| formula | space group | functional | remark | result | measured |
|---|---|---|---|---|---|
| tetragonal Y2Ir3CuGa4 | P-4m2, #115 | r2SCAN | - | occupation n_4s per Ga atom 1.1; barycentre of the filled part of the Ga 4s band referenced to the Fermi energy -7.24 eV; occupation n_4p per Ga atom 2.3; barycentre of the filled part of the Ga 4p band referenced to the Fermi energy -3.62 eV | - |
| cesium silver indium chloride double perovskite | - | HSE06 | - | calculated smallest direct band-gap energy Eg,dir 2.37 eV; calculated band gap in the presence of spin-orbit coupling 2.35 eV | - |
| La3FeC3 | Cmcm | r2SCAN | - | lanthanum 5d density of states at the Fermi energy per eV per lanthanum atom 0.39; lanthanum 4f density of states at the Fermi energy per eV per lanthanum atom 0.055; iron 3d density of states at the Fermi energy per eV per iron atom 0.37; carbon 2p density of states at the Fermi energy per eV per carbon atom 0.16 | - |
| tetragonal Mg3Ag4 | I4/mmm, #139 | r2SCAN | - | nearest-neighbour bond length d(Mg–Ag) 2.83 Å | - |
| monoclinic AgGaAl2 | C2/c, #15 | r2SCAN | - | occupation n_3p per Al atom 2.1; barycentre of the filled part of the Al 3p band referenced to the Fermi energy -4.50 eV | - |
| triclinic Sc3TaMn8 | P1, #1 | r2SCAN | - | elastic stiffness constant C45 0.1 GPa; elastic stiffness constant C46 -0.5 GPa; elastic stiffness constant C56 -7.7 GPa | - |
| hexagonal Cs2ZrGe3O9 | P63/m, #176 | r2SCAN | - | average electron effective mass 0.49 m₀ | - |
| orthorhombic cadmium diarsenide (CdAs2) | Pna21, #33 | r²SCAN+rVV10 | - | hole mass parallel to the c-axis 0.51 m₀; hole eff. mass (b direction) 0.65 m₀; effective hole mass parallel to a 0.96 m₀ | CdAs2 (I4122): hole mass = 0.094 m_e (along c, cyclotron resonance), hole mass = 0.346 m_e (in the basal plane, cyclotron resonance) |
| CaPdCuGe2 | I-4m2 | r2SCAN | - | formation enthalpy -0.56 eV atom⁻¹ | - |
| rhombohedral TlCu2AsBr6 | R-3, #148 | r²SCAN+rVV10 | - | density-of-states mass of conduction electrons 0.68 m₀; effective DOS Nc (T = 300 K) 1.4e+19 cm⁻³; spacing of the two lowest CBs 0.25 eV; mh* 4.4 m₀; valence-band density-of-states effective mass 15 m₀; VB effective density of states at 300 K 1.5e+21 cm⁻³ | - |
| tetragonal YCoAs2 | P4/nmm, #129 | r2SCAN | - | Bader partial charge averaged over Y sites 1.74 e; Bader partial charge averaged over Co sites -0.06 e; Bader partial charge averaged over As sites -0.84 e | - |
| tetragonal Mg4NiRh | I422, #97 | r2SCAN | - | elastic stiffness constant C11 100 GPa; elastic stiffness constant C12 67.5 GPa; elastic stiffness constant C13 39.6 GPa; elastic stiffness constant C33 124 GPa; elastic stiffness constant C44 31.0 GPa; elastic stiffness constant C66 48.7 GPa | - |
| orthorhombic Fe2RhPt5 | Pbam, #55 | r2SCAN | - | Js 0.97 T; degree of spin polarisation at the Fermi energy 3 % | - |
| rhombohedral TaSb3S8 | R-3m, #166 | r²SCAN+rVV10 | metallic, and in good metals electrons carry most of the heat | bulk/shear modulus ratio 1.70; longitudinal sound velocity vL 3.65 km s⁻¹; vt 2.09 km s⁻¹; Debye velocity 2.33 km s⁻¹; characteristic Debye temperature Θ 241 K; glass limit of κ_lat 0.53 W/m·K | - |
| orthorhombic ordered Sn0.5Ge0.5Se | Pmn21, #31 | r²SCAN+rVV10 shifted to the HSE06 gap | - | calculated onset–gap separation (E_onset − E_gap) 0.51 eV; direct-transition absorption onset at α = 10 × 10⁴ cm⁻¹ 1.98 eV; optical absorption coefficient for vertical transitions at a wavelength of 589 nm 19 per μm; theoretical maximum power conversion efficiency of a 0.5 μm thick solar cell from direct absorption 18.5 % | - |
| cubic Zn3BeS4 | P-43m, #215 | r2SCAN | - | K0 83 GPa | - |
| Ti4Au2Zn5 | P2/m | r2SCAN | - | net spin moment 0.00 μB per atom | - |
| PrPdGa | Pnma | r2SCAN | - | Ga quadrupolar coupling constant CQ (absolute value) 19.9 MHz; highest Ga NQR frequency 10.3 MHz | - |
| K2NpS3 | C2/m | r²SCAN+rVV10 | - | formation enthalpy -1.77 eV atom⁻¹ | - |
| tetragonal Y2TaPt3Si4 | P-4m2, #115 | r2SCAN | - | nearest-neighbour bond length d(Pt–Si) 2.40 Å; nearest-neighbour bond length d(Ta–Si) 2.56 Å; nearest-neighbour bond length d(Y–Si) 3.16 Å | - |
| orthorhombic Sr2ScAlTe5 | Cmc21, #36 | r²SCAN+rVV10 | - | nearest-neighbour bond length d(Al–Te) 2.56 Å; nearest-neighbour bond length d(Sc–Te) 2.86 Å; nearest-neighbour bond length d(Sr–Te) 3.30 Å | - |
| hexagonal Ti3Rh2In3 | P-62m, #189 | r2SCAN | - | Drude plasma frequency 2.49 eV; Fermi velocity vF (rms) 3.22 ×10⁵ m/s; ρλ 27.8 ×10⁻¹⁶ Ω m²; ωp,min 1.77 eV; ħω_p (max) 3.51 eV; product of resistivity and electron mean free path along the most favourable axis 15.4 ×10⁻¹⁶ Ω m² | - |
| monoclinic LaRhBi2 | C2/c, #15 | r²SCAN+rVV10 | - | DOS at the Fermi level (SOC included) 0.61 per eV per atom | - |
| Sc2Pd3Si | P63/mmc | r2SCAN | - | density of states at the Fermi level 0.47 per eV per atom | - |
| triclinic C6H6Cl2HgN2O | P-1, #2 | r²SCAN+rVV10 | - | E_hull 329 meV/atom; cohesive energy 4.41 eV atom⁻¹; calculated density 3.05 g/cm3; energy of formation including the spin-orbit interaction -0.183 eV atom⁻¹ | - |
| CoBO3 | R-3c | r²SCAN+U | - | average Bader volume of Co 7.1 Å3; average Bader volume of B 1.4 Å3; average Bader volume of O 10.2 Å3 | - |
| orthorhombic LaCoB3O7 | Cmme, #67 | r²SCAN+U | - | shear modulus μ 116 GPa; Young's modulus 292 GPa; Poisson's ratio ν 0.26; calculated density 5.13 g/cm3; bulk modulus of elasticity 203 GPa; universal anisotropy index A^U 0.19 | - |
| orthorhombic CaB5O7F3 | Cmc21, #36 | r2SCAN | - | occupation n_2p per B atom 1.0; centroid of the occupied B 2p PDOS (E_VBM = 0) -5.15 eV; occupation n_2p per O atom 4.9; centroid of the occupied O 2p PDOS (E_VBM = 0) -2.96 eV; occupation n_2p per F atom 5.6; centroid of the occupied F 2p PDOS (E_VBM = 0) -3.56 eV | - |
| monoclinic LiPuNb2N4 | P2/m, #10 | r2SCAN | - | net spin moment 0.00 μB per atom | - |
| monoclinic Tl3MoBr7 | Cm, #8 | r²SCAN+U+rVV10 shifted to the HSE06 gap | - | index of refraction for b-polarized light (589 nm) 1.82; RI at 589 nm (8° from the c axis) 1.98; refractive index at 589 nm nearly parallel to a* 2.19 | - |
| orthorhombic Sc2ZrRh3Ge3 | Amm2, #38 | r2SCAN | - | elastic stiffness constant C44 79.8 GPa; elastic stiffness constant C55 82.9 GPa; elastic stiffness constant C66 87.8 GPa | - |
| trigonal Zr3TeI7 | P3m1, #156 | r²SCAN+rVV10 shifted to the HSE06 gap | - | n∞ 2.63; electronic part of the relative permittivity (εel) 6.92; real refractive index (589 nm) 2.83; Δn (long-wavelength limit) 0.210; birefringence Δn at 589 nm 0.975; direct-transition absorption onset at α = 1 × 10⁴ cm⁻¹ 1.60 eV | - |